DFT (PBEsol) predicts that Mn2CoGe (space group F-43m) (-1.5% uniaxial strain along [001]) (remark: without LO-TO splitting) has a highest phonon wavenumber at q = 0 (without LO–TO splitting) of 270 cm-1. EAM (force field) gives TiPt6Pd (space group P4/mmm) (at 10 GPa) (remark: without LO-TO splitting) a highest phonon wavenumber at q = 0 (without LO–TO splitting) of 268 cm-1. DFT (r2SCAN) gives trigonal Be3Zn3S5Se (space group P3m1) (+2% equibiaxial strain in (0001), other strain components zero) (remark: without LO-TO splitting) a highest phonon wavenumber at q = 0 (without LO–TO splitting) of 616 cm-1. PET-MAD-S 1.6 (machine-learned potential) predicts that trigonal Na2LiRhH6 (space group P-3m1) ((0001) in-plane biaxial strain of -0.8%) (remark: without LO-TO splitting) has a highest phonon wavenumber at q = 0 (without LO–TO splitting) of 1903 cm-1. PET-OMat-S (machine-learned potential) gives orthorhombic Hf2TiCoV4Ge4 (space group Amm2) (pressure: 10 GPa) (remark: without LO-TO splitting) a highest phonon wavenumber at q = 0 (without LO–TO splitting) of 350 cm-1. rVV10 gives trigonal Pt5S3Se5Te2 (space group P3m1) (remark: without LO-TO splitting) a highest phonon wavenumber at q = 0 (without LO–TO splitting) of 283 cm-1. PET-MAD-S 1.6+D3(BJ) (machine-learned potential) gives tetragonal ordered Rb2S0.5Se0.5 (space group P4/mmm) (remark: without LO-TO splitting) a highest phonon wavenumber at q = 0 (without LO–TO splitting) of 167 cm-1. DFT (PBEsol) gives rhombohedral ordered AlP0.6As0.4 (space group R3m) ((0001) in-plane biaxial strain of -2.4%) (remark: without LO-TO splitting) a highest phonon wavenumber at q = 0 (without LO–TO splitting) of 472 cm-1. PET-OMAD-S (machine-learned potential) gives monoclinic ordered In2S0.5Se0.5 (space group C2/m) ((001) in-plane biaxial strain of -1%) (remark: without LO-TO splitting) a highest phonon wavenumber at q = 0 (without LO–TO splitting) of 172 cm-1. DFT (PBEsol) predicts that In2AlAs2Sb (space group P3m1) (remark: without LO-TO splitting) has a highest phonon wavenumber at q = 0 (without LO–TO splitting) of 307 cm-1. SevenNet-l3i5 (machine-learned potential) predicts that rhombohedral MgCdZnTeO6 (space group R3) (remark: without LO-TO splitting) has a highest phonon wavenumber at q = 0 (without LO–TO splitting) of 664 cm-1. DFT (PBEsol) gives tetragonal magnesium gallium sulfide (space group P-42m) (remark: without LO-TO splitting) a highest phonon wavenumber at q = 0 (without LO–TO splitting) of 357 cm-1. r2SCAN+rVV10 gives orthorhombic germanium(II) sulfide (remark: without LO-TO splitting) a highest phonon wavenumber at q = 0 (without LO–TO splitting) of 338 cm-1. PET-MAD-S 1.6+D3(BJ) (machine-learned potential) gives orthorhombic HgZn2SeTe2 (space group Imm2) (+1% uniaxial strain parallel to [010]) (remark: without LO-TO splitting) a highest phonon wavenumber at q = 0 (without LO–TO splitting) of 199 cm-1. HSE03 gives tetragonal BaPt2Cu4 (space group I4/mmm) (remark: without LO-TO splitting) a highest phonon wavenumber at q = 0 (without LO–TO splitting) of 208 cm-1. DFT (r2SCAN) gives hexagonal AgCuGa2O4 (space group P-6m2) (pressure: 3 GPa) (remark: without LO-TO splitting) a highest phonon wavenumber at q = 0 (without LO–TO splitting) of 757 cm-1. DFT (PBEsol) gives tetragonal YZnGa2Al4 (space group P4/mmm) (remark: without LO-TO splitting) a highest phonon wavenumber at q = 0 (without LO–TO splitting) of 301 cm-1. DFT (PBEsol) predicts that rhombohedral Lu2AsBi (space group R-3m) ((0001) in-plane biaxial strain of +2.4%) (remark: without LO-TO splitting) has a highest phonon wavenumber at q = 0 (without LO–TO splitting) of 160 cm-1. rVV10 gives hexagonal MoVTe4 (space group P-6m2) (-4.5% uniaxial strain parallel to [1-100]) (remark: without LO-TO splitting) a highest phonon wavenumber at q = 0 (without LO–TO splitting) of 285 cm-1. rVV10 predicts that rhombohedral Bi2SSe2 (space group R-3m) (remark: without LO-TO splitting) has a highest phonon wavenumber at q = 0 (without LO–TO splitting) of 204 cm-1. In the lab, BaO (Fm-3m) shows a highest zone-centre phonon of 146 cm⁻¹ (infrared TO mode). DFT-LDA gives rock-salt BaO (space group Fm-3m) (remark: without LO-TO splitting) a highest phonon wavenumber at q = 0 (without LO–TO splitting) of 107 cm-1. DFT (r2SCAN) gives monoclinic Rb2CuAgZn2Se4 (space group C2/m) (-0.8% uniaxial strain parallel to [100]) (remark: without LO-TO splitting) a highest phonon wavenumber at q = 0 (without LO–TO splitting) of 311 cm-1. PET-MAD-S 1.6 (machine-learned potential) gives Zr3InB (space group Pm-3m) (remark: without LO-TO splitting) a highest phonon wavenumber at q = 0 (without LO–TO splitting) of 530 cm-1. DFT (r2SCAN) predicts that rhombohedral Ba2LaTaO6 (space group R-3) ((10-10) in-plane biaxial strain of +2.4%) (remark: without LO-TO splitting) has a highest phonon wavenumber at q = 0 (without LO–TO splitting) of 766 cm-1. PET-OMAD-S+D3(BJ) (machine-learned potential) gives rhombohedral boron monoselenide (space group R-3m) (remark: without LO-TO splitting) a highest phonon wavenumber at q = 0 (without LO–TO splitting) of 1027 cm-1. DFT (PBEsol) predicts that orthorhombic NbRuRhPt (space group Pmmm) (remark: without LO-TO splitting) has a highest phonon wavenumber at q = 0 (without LO–TO splitting) of 212 cm-1. MACE-MPA-0 (machine-learned potential) gives trigonal ordered Ga0.625In0.375As (space group P3m1) (remark: without LO-TO splitting) a highest phonon wavenumber at q = 0 (without LO–TO splitting) of 241 cm-1. MACE-MPA-0 (machine-learned potential) gives MgLaPt (space group P4/nmm) (remark: without LO-TO splitting) a highest phonon wavenumber at q = 0 (without LO–TO splitting) of 275 cm-1. DFT (PBEsol) predicts that monoclinic Sr2HfPtO6 (space group C2/m) (remark: without LO-TO splitting) has a highest phonon wavenumber at q = 0 (without LO–TO splitting) of 804 cm-1. DFT (PBEsol) gives tetragonal MgZrZn (space group P4/nmm) (+3.6% equibiaxial strain in (001), other strain components zero) (remark: without LO-TO splitting) a highest phonon wavenumber at q = 0 (without LO–TO splitting) of 204 cm-1. HISS gives hexagonal ordered Na0.5Li0.5O (space group P-6m2) (remark: without LO-TO splitting) a highest phonon wavenumber at q = 0 (without LO–TO splitting) of 882 cm-1. MACE-MPA-0 (machine-learned potential) gives trigonal YZrAu2Ge2 (space group P3m1) (remark: without LO-TO splitting) a highest phonon wavenumber at q = 0 (without LO–TO splitting) of 197 cm-1.